Computed values

BaGaSr (F-43m, cubic); AM05; lowest ω_opt(Γ) (< 0 if imaginary) 90.64 1/cm
AgHfIrSc (F-43m, cubic); PBEsol; electrical resistivity at 300 K 41.5 μΩ-cm
LiNCO (Cmcm); r²SCAN; cell volume per atom 10.8 Å³/atom
BeHg2MgTe4 (I-42m, tetragonal); PET-OMat-S (machine-learned potential); lowest ω_opt(Γ) (< 0 if imaginary) 30.35 1/cm
Fe2OsP8Ru (C2/m, monoclinic), +2% axial strain along [001] at fixed cross-section; r²SCAN (remark: without LO-TO splitting); highest phonon wavenumber at q = 0 (without LO–TO splitting) 492 1/cm
Al2AsBP2 (P3m1, trigonal); WC; electron effective mass 0.34 m0
GdNSn (P4/nmm, tetragonal), at a pressure of 1 GPa; HSEsol (remark: without LO-TO splitting); highest phonon wavenumber at q = 0 (without LO–TO splitting) 545 1/cm
chalcopyrite CuInS2 (I-42d), at 3 GPa; MS0; computed E_gap 0.45 eV [experiment: CuInS2 (I-42d) at ambient pressure: band gap 1.57 eV]
orthorhombic MgSiN2 (Pna21), +1.6% biaxial strain in the (001) plane; r²SCAN; static εr 8.7 [experiment: unstrained MgSiN2 (Pna21): static permittivity 10 (powder)]
BeSe5Zn4 (I-4, tetragonal); r²SCAN; density 5.140 g cm⁻³; average nearest-neighbor distance 2.348 Å; length of lattice vector a 8.787 Å; length of lattice vector c 5.569 Å; Zn-site bond length averaged over the 4 nearest neighbours 2.450 Å
Mg4Sr (I4/m, tetragonal); HSE12; computed E_gap 0.00 eV
As2V (P6_422, hexagonal); PBEsol (remark: without LO-TO splitting); highest phonon wavenumber at q = 0 (without LO–TO splitting) 217 1/cm
I6LaNa2Tl (R3, rhombohedral); DD-RSH-CAM; computed direct gap Eg,dir 4.934 eV
AuO3Ta (R-3c, rhombohedral), same cell size and shape as AgTaO3; HSE06; average nearest-neighbor distance 2.081 Å; Au-site bond length averaged over the 3 nearest neighbours 2.423 Å
TaZr5 (P-62m, hexagonal); HSE06 (remark: doubtful: the cell is unstable against strain in DFT); elastic stiffness constant C44 36.03 GPa; Poisson's ratio from the Hill-averaged bulk and shear moduli 0.376; polycrystalline longitudinal sound velocity 4.391 km/s; S-wave velocity of the polycrystalline material 1.957 km/s; θD from the mean sound velocity 233.0 K
Al3As2P (I-4m2, tetragonal); PET-OMat-S (machine-learned potential) (remark: without LO-TO splitting); highest phonon wavenumber at q = 0 (without LO–TO splitting) 418 1/cm
BaGe3Pd (I4mm, tetragonal), uniaxially strained by -3% along [110]; r²SCAN; cell volume per atom 21.6 Å³/atom
AgPdRhTi (Pmmm, orthorhombic), same cell size and shape as ZrRhPdAg; LDA; density of states N(E) averaged over approximately EF ± 0.2 eV 0.406 states/eV per atom; avg. Fermi velocity vF 2.579 10⁵ m/s
Bi2S6SbSc (P1, triclinic); DD-RSH-CAM; computed direct gap Eg,dir 2.560 eV
C2LiN3 (Cmcm, orthorhombic); LDA (remark: doubtful); hole eff. mass (directional harmonic avg.) 2.362 m0
Ir2Pd3 (C2/m, monoclinic); PBEsol; density of states N(E) averaged over approximately EF ± 0.4 eV 1.253 states/eV per atom
Li3Cl2At (Imm2), -2.4% biaxial strain in the (001) plane; HISS; cell volume per atom 24.5 Å³/atom
ordered Ba0.5Sr0.5AgZn (P-3m1, trigonal); PBEsol; isotropic shear modulus μ (Hill approximation) 11.34 GPa; isotropic Young's modulus in the Voigt–Reuss–Hill (VRH) scheme 30.81 GPa; elastic stiffness constant C11 68.26 GPa; elastic stiffness constant C12 43.04 GPa; elastic stiffness constant C13 31.35 GPa; elastic stiffness constant C33 30.70 GPa
MgZnSiO4 (Imma); PET-OMat-S+D3(BJ) (machine-learned potential); isotropic shear modulus μ (Hill approximation) 95.75 GPa; isotropic Young's modulus in the Voigt–Reuss–Hill (VRH) scheme 242.0 GPa; Poisson's ratio from the Hill-averaged bulk and shear moduli 0.264; polycrystalline longitudinal sound velocity 8.212 km/s; S-wave velocity of the polycrystalline material 4.650 km/s; θD from the mean sound velocity 720.9 K
As2BaZr2 (I4/mmm, tetragonal); HSE06; density of states N(E) averaged over approximately EF ± 0.2 eV 0.590 states/eV per atom
CdSn4Te5 (I4/mmm, tetragonal); PET-OMat-S (machine-learned potential); B0 40 GPa
ordered Cd0.75Hg0.25S0.75Te0.25 (R3m, rhombohedral); evGW0@r2SCAN; computed direct gap Eg,dir 1.059 eV
MoRh (P2/m, monoclinic), same cell size and shape as NbRh; HISS; density of states N(E) averaged over approximately EF ± 0.2 eV 0.573 states/eV per atom
MoTaW2 (Fm-3m, cubic); mBEEF; E_f -0.09 eV per atom
GaAl3BAs5 (R3m), +1.5% biaxial strain in the (0001) plane; PBEsol; strain energy 4.631 meV/atom; average in-plane normal stress (+ tensile, − compressive) 2.305 GPa
ZnZr3 (Pmmn, orthorhombic); SevenNet-l3i5 (machine-learned potential) (remark: without LO-TO splitting); highest phonon wavenumber at q = 0 (without LO–TO splitting) 174 1/cm
CuIrZr4 (Cmmm, orthorhombic); r2SCAN+rVV10; computed E_gap 0.00 eV